compound & symmetry & system & theory & remark & result & expt. \\
\hline
LiTi$_4$N$_5$ & #12 & - & DFT-r2SCAN & - & bulk modulus B 253 GPa & - \\
zircon-type hafnium orthosilicate & - & - & DFT-HSE06 & - & theoretical bandgap energy 7.28 eV & HfSiO4 (amorphous): band gap = 6.0 eV \\
BeCdGe2As4 & I-4 & - & DFT-r2SCAN & - & total magnetic moment per atom 0.00 Bohr magnetons per atom & - \\
ilmenite-type magnesium metagermanate & #148 & - & Boltzmann equation in the hybrid HSE06 & - & fractional contribution of the wave-like channel to κ$_{ph}$ at room temperature (BTE, HSE06 force constants) 2.35 %; HSE06 Boltzmann-transport lattice thermal conductivity anisotropy (highest/lowest direction) at room temperature 1.29; HSE06-BTE phonon thermal conductivity at room temperature, minimised over all directions 13.68 W m-1 K-1; average frequency-normalised phonon broadening at room temperature at the HSE06 level 1.2 %; Tr(κ$_{ph}$)/3 at room temperature at the HSE06 level 16.29 W m-1 K-1 & - \\
TlGaSi$_2$O$_6$ & #88 & - & DFT-r2SCAN & - & V/N 15.3 Å³ per atom & - \\
calcite-type VBO3 & R-3c & - & r²SCAN+U & - & theoretical minimum direct band gap 1.21 eV & - \\
ScB$_3$O$_6$ & #72 & - & DFT-r2SCAN & - & theoretical minimum direct band gap 4.29 eV & - \\
La$_2$Bi$_2$O$_7$ & #227 & - & DFT-r2SCAN & - & V/N 15.8 Å³ per atom & - \\
BaIn2Te2S2 & Cccm & - & DFT-r2SCAN & - & enthalpy of formation -1.12 eV atom⁻¹ & - \\
BeHCl & #71 & - & r²SCAN+rVV10 & - & V/N 16.7 Å³ per atom & - \\
Pr2CuFeO6 & P21/c & - & Boltzmann equation in r²SCAN+U & - & proportion of κ$_{lat}$ due to intermode phonon tunnelling at room temperature (Boltzmann transport, r²SCAN+U) 9.86 %; mean relative phonon linewidth at room temperature (BTE, r2SCAN+U) 2.48 % & - \\
Er2Ni2Sn & P4/mbm & - & DFT-PBEsol & 4f moments left out & total magnetic moment per atom 0.00 Bohr magnetons per atom & - \\
zinc molybdenum oxide (ZnMoO$_4$) & #13 & - & DFT-r2SCAN & - & r2SCAN high-frequency relative permittivity 5.46 & - \\
Sc$_5$GeS$_4$ & #87 & - & DFT-r2SCAN & - & clean-limit London penetration depth (r2SCAN, with any spin-orbit correction) 49 nm; intrinsic coherence length ξ$_0$ (r²SCAN, SOC-corrected where applicable) 1360 nm; λ⟨ω²⟩ (r2SCAN, with any SOC correction) 248 meV²; logarithmic average phonon frequency ω$_{log}$ in r2SCAN, including any spin-orbit correction 22.3 meV & - \\
Ni$_3$PdSi$_4$ & #11 & - & r²SCAN, from the Fermi surface & - & average plasma frequency 5.00 eV & - \\
AgZn$_2$AlTe$_4$ & #121 & - & DFT-r2SCAN & - & bulk modulus B 49 GPa & - \\
La$_2$NiRhO$_6$ & #14 & - & DFT-r2SCAN & - & V/N 12.2 Å³ per atom & - \\
orthorhombic ZnGeN2 & Pna21 & - & DFT-HSE06 & - & V/N 11.4 Å³ per atom & volume = 11.40 Å³/atom (diffraction) \\
GeV$_3$O$_9$ & #90 & - & r²SCAN+U & - & modulus of rigidity 28 GPa; tensile modulus 64 GPa & - \\
In$_3$SbS$_6$ & #11 & - & DFT-HSE06 & - & theoretical bandgap energy 2.28 eV & - \\
Zr$_2$CSb & #194 & - & DFT-r2SCAN & - & ρ$_{calc}$ 7.28 g cm⁻³; signed distance to the hull of all other phases (positive above) 13 meV per atom; atomisation energy per atom 6.29 eV atom⁻¹; N(E$_F$) 0.50 per eV per atom & - \\
KSb$_2$Se$_4$ & #2 & - & a photodiode's simulation (drift-diffusion, with HSE06's gap and carriers and r²SCAN+rVV10's spectrum) & - & bandwidth-efficiency product 0.00 GHz; quantum efficiency under 940 nm illumination 0.00 % & - \\
Ho2Ga3Si & P6/mmm & - & DFT-r2SCAN & - & ρ$_{calc}$ 7.95 g cm⁻³; signed distance to the hull of all other phases (positive above) -10 meV per atom; N(E$_F$) 0.26 per eV per atom & - \\
Al2CTe & I-42d & - & DFT-r2SCAN & - & V/N 18.7 Å³ per atom & - \\
ordered Mg$_{0.5}$Cd$_{0.5}$Te & #115 & - & full matrix elements in PBEsol, on HSE06's bands & - & μ$_e$ from full e–ph matrix elements 560 cm²/(V s) & - \\
CaIn2Bi & P4/mmm & (112) surface & r²SCAN+rVV10 & - & surface energy γ 0.62 J/m^2 & - \\
CdGeAsP & I212121 & - & r²SCAN+rVV10 & - & r2SCAN-BTE phonon thermal conductivity at room temperature, maximised over all directions 8.73 W m-1 K-1 & - \\
nickel(II) oxalate (NiC$_2$O$_4$) & #14 & - & r²SCAN+U & - & total magnetic moment per atom 0.00 Bohr magnetons per atom & - \\
CaBiTaO$_5$ & #61 & - & DFT-r2SCAN & - & enthalpy of formation -2.67 eV atom⁻¹ & - \\
Y$_2$SO$_6$ & #19 & - & DFT-r2SCAN & - & r2SCAN-BTE phonon thermal conductivity at room temperature, maximised over all directions 4.84 W m-1 K-1 & - \\
InSn$_3$Bi & #11 & - & r²SCAN+rVV10 & - & total magnetic moment per atom 0.00 Bohr magnetons per atom & - \\
ordered Mg$_{0.5}$Hg$_{0.5}$Te & #122 & temperature: 300 & r²SCAN+rVV10 & - & r2SCAN-BTE phonon thermal conductivity at room temperature, maximised over all directions 0.73 W m-1 K-1; r2SCAN-BTE orientationally averaged lattice thermal conductivity at room temperature in the isotopically pure limit 0.72 W m-1 K-1; r2SCAN BTE 4ph share of heat-carrying phonon scattering at room temperature 33.3 %; κ-weighted median phonon MFP (r2SCAN, BTE, 300 K) 26.4 nm; κ$_{ph}$,a (300 K, r2SCAN BTE) 0.70 W m-1 K-1; κ$_L$ along b at room temperature (r2SCAN, phonon BTE) 0.70 W m-1 K-1 & - \\